tetragonal calcium indium nitride Ca₈InN₄ (I4/m, #87) by DFT (r2SCAN) => energy of formation -0.86 eV per atom
trigonal barium indium oxide Ba₉In₃O₂ (P3̄m1, #164) by DFT (r2SCAN) => electrons per atom (filled shells, Ba 5p) 5.9, band centre from the Fermi level (filled shells, Ba 5p) -14.29 eV, electrons per atom (filled shells, In 5s) 1.7, band centre from the Fermi level (filled shells, In 5s) -4.64 eV, electrons per atom (filled shells, In 5p) 3.4, band centre from the Fermi level (filled shells, In 5p) -0.57 eV
Cu3Ag4 (I4/mmm) by DFT (r2SCAN) => bulk modulus 120 GPa
orthorhombic Ba₂S₃Sb (Immm, #71) by r2SCAN+rVV10 => interband ε2 (3 eV) 2.5, interband ε2 (5 eV) 6.9
C40 CrSi₂ by GW (G₀W₀@r2SCAN) => calculated least direct gap 0.75 eV, quasiparticle weight at valence top 0.71, quasiparticle weight at conduction bottom 0.71 [measured: smallest direct gap = 0.67 eV (optical absorption)]
3R-Se₂Ta by r2SCAN+rVV10 => mean electron mass 2.00 electron masses
orthorhombic C₁₂H₁₂NaO₁₂Tb (C222₁, #20) by r2SCAN+rVV10 shifted to the HSE06 gap (remark: 4f levels left out) => onset of direct absorption at 1 per μm 4.48 eV, calculated onset above band gap 0.71 eV, onset of direct absorption at 10 per μm 4.52 eV, direct absorption at 589 nm 0.00 per μm, efficiency of an ideal solar cell 0.5 μm thick by direct absorption 0.0 %
monoclinic C₁₀H₁₀Br₂O₆ (Cc, #9) by r2SCAN+rVV10 => distance to the next valence band 0.00 eV
tetragonal ILaO (P4/nmm, #129) by r2SCAN+rVV10 => electron density of states mass 1.2 m_e, effective density of conduction states at 300 K 3.1e+19 per cm³, distance to the next conduction band 0.41 eV, hole mass 1.1 m_e, hole density of states mass 2.7 m_e, effective density of valence states at 300 K 1.1e+20 per cm³
infinite-layer LaNiO₂ by r2SCAN+U => elastic constant (C11) 319 GPa, elastic constant (C12) 135 GPa, elastic constant (C13) 64.7 GPa, elastic constant (C33) 257 GPa, elastic constant (C44) 43.4 GPa, elastic constant (C66) 95.1 GPa
rock salt HgSe by DFT (r2SCAN) => shear modulus 16.7 GPa, Young's modulus 46.2 GPa, Poisson ratio 0.39, density 9.83 g/cm³, hydrostatic bulk modulus 67.1 GPa, universal anisotropy index 0.35 [measured: HgSe (F-43m): shear modulus = 14.8 GPa (isotropic average of measured elastic constants), Poisson's ratio = 0.361 (isotropic average of measured elastic constants); HgSe (sphalerite, F-43m): density = 8.25 g/cm³; HgSe (zincblende, F-43m): bulk modulus = 51.7 GPa]
tetragonal francium nickel oxide Fr₂NiO₂ (I4/mmm, #139) by hybrid DFT (HSE06) => calculated band gap 4.18 eV
Cs2CdI3Cl (Immm) by r2SCAN+rVV10 shifted to the HSE06 gap => refractive index at long wavelengths 1.89, electronic permittivity 3.58, refractive index at 589 nm 1.96, birefringence at long wavelengths 0.081, birefringence at 589 nm 0.107, Abbe number 16
monoclinic platinum phosphide Pt₅P₂ (C2/c, #15) by DFT (r2SCAN) => states at the Fermi level 0.40 per eV per atom
orthorhombic Pd-Pt-Zn compound PdPt₂Zn₈ (Immm, #71) by DFT (r2SCAN) => plasma frequency 6.08 eV, rms Fermi velocity 8.77 ×10⁵ m/s, resistivity times mean free path 12.4 ×10⁻¹⁶ Ω m², lowest plasma frequency 4.92 eV, highest plasma frequency 6.95 eV, resistivity times mean free path along best axis 10.1 ×10⁻¹⁶ Ω m²
monoclinic Ba₂BrI₃ (C2/m, #12) by r2SCAN+rVV10 => energy above hull 78 meV/atom, cohesive energy 3.87 eV/atom, density 4.35 g/cm³, formation energy with spin-orbit coupling -2.142 eV/atom
rhombohedral Ca-Ni-Pd-Pt compound Ca₃Ni₆Pd₂Pt (R3̄m, #166) by DFT (r2SCAN) => quadrupole coupling size (Pd) 71.0 MHz, highest NQR line (Pd) 21.3 MHz
Ge2(BF4)F3 (Pnma) by r2SCAN+rVV10 => electrons per atom (filled shells, F 2p) 5.5, band centre from the valence band top (filled shells, F 2p) -3.83 eV
Cs(O2)4 (Immm) by r2SCAN+rVV10 => mean electron mass 5.30 electron masses
tetragonal CoMnO₆Te (P4₂nm, #102) by r2SCAN+U => shear modulus 101 GPa, Young's modulus 261 GPa, Poisson ratio 0.29, density 5.98 g/cm³, hydrostatic bulk modulus 201 GPa, universal anisotropy index 1.2
monoclinic nickel technetium oxide NiTc₂O₈ (C2/m, #12) by hybrid DFT (HSE06) => calculated least direct gap 4.00 eV
tetragonal rubidium protactinium fluoride Rb₃PaF₈ (I4/mmm, #139) by hybrid DFT (HSE06) => calculated least direct gap 6.79 eV, calculated band gap with spin-orbit coupling 6.60 eV, calculated least direct gap with spin-orbit coupling 6.60 eV
rhombohedral nickel oxide NiO₂ (R3̄m, #166) by r2SCAN+U+rVV10 => electron mass (in the ab plane) 0.89 m_e, electron mass (along c) 1.9 m_e
monoclinic potassium promethium holmium telluride K₂PmHoTe₄ (P2/m, #10) by r2SCAN+rVV10 => electrons per atom (filled shells, Te 5p) 4.8, band centre from the valence band top (filled shells, Te 5p) -1.68 eV
monoclinic potassium manganese indium bromide KMnInBr₄ (P2₁/m, #11) by r2SCAN+U+rVV10 => mean Bader charge (K) 0.85 e, mean Bader charge (Mn) 1.27 e, mean Bader charge (In) 0.77 e, mean Bader charge (Br) -0.72 e
monoclinic Y-Pd-Cu compound Y₂PdCu (P2₁/m, #11) by DFT (r2SCAN) => electrons per atom (filled shells, Y 4d) 2.0, band centre from the Fermi level (filled shells, Y 4d) -2.04 eV, electrons per atom (filled shells, Pd 4d) 9.3, band centre from the Fermi level (filled shells, Pd 4d) -3.58 eV, electrons per atom (filled shells, Cu 3d) 9.7, band centre from the Fermi level (filled shells, Cu 3d) -3.26 eV
triclinic La-Pt-Al compound La₄Pt₉Al₂₄ (P1̄, #2) by DFT (r2SCAN) => energy of formation -0.97 eV per atom
RhF4 (P21/c) by r2SCAN+rVV10 => hole mass (along c) 7.9 m_e, hole mass (along b) 15 m_e
tetragonal barium silver sulfide BaAg₂S₂ (I4₁/amd, #141) by r2SCAN+rVV10 => mean electron mass 0.56 electron masses
triclinic Cu₂MgO₁₂Si₄ (P1̄, #2) by DFT (r2SCAN) => r2SCAN gap without the coupling 1.27 eV
orthorhombic Ca₂GeS₄ (Ama2, #40) by DFT (r2SCAN) => energy of formation -1.57 eV per atom
orthorhombic lithium silver tin chloride LiAgSnCl₄ (Imma, #74) by r2SCAN+rVV10 => distance to the next valence band 0.00 eV